Calculated properties

Compound & Space group & Case & Theory & Result & experimental value \\
\hline
TaSn$_3$S$_8$ & P$\bar{3}$m1, no. 164 & neutral Ta-on-Sn antisite (Ta$_{Sn}$) (site 1 of 2), calculated in a cell of 36 atoms & rVV10 & D(E) averaged from about 0.4 eV below to about 0.4 eV above E$_F$ 0.245 states/eV per atom & - \\
ZrMn$_6$Sn$_6$ & P6/mmm, no. 191 & - & LDA & D(E) averaged from about 0.4 eV below to about 0.4 eV above E$_F$ 0.634 states/eV per atom; electron spin polarization in an energy window around E$_F$ 1.64 %; maximum spin magnetic moment on a single atom 2.141 μ_B & ordered moment = 2.11 μB (powder, for Mn, 2 K, neutron diffraction) \\
Ta$_4$Cr$_2$C$_3$ & P3m1, no. 156 & W substitutional on Ta (W$_{Ta}$) (site 4 of 4), 1 in every 16 substituted & WC & D(E) averaged from about 0.4 eV below to about 0.4 eV above E$_F$ 0.448 states/eV per atom & - \\
SrMgZnGa$_2$ & I$\bar{4}$m2, no. 119 & Al substitutional on Ga (Al$_{Ga}$), dopant: Al, 10% & HSE06 & D(E) averaged from about 0.4 eV below to about 0.4 eV above E$_F$ 0.367 states/eV per atom & - \\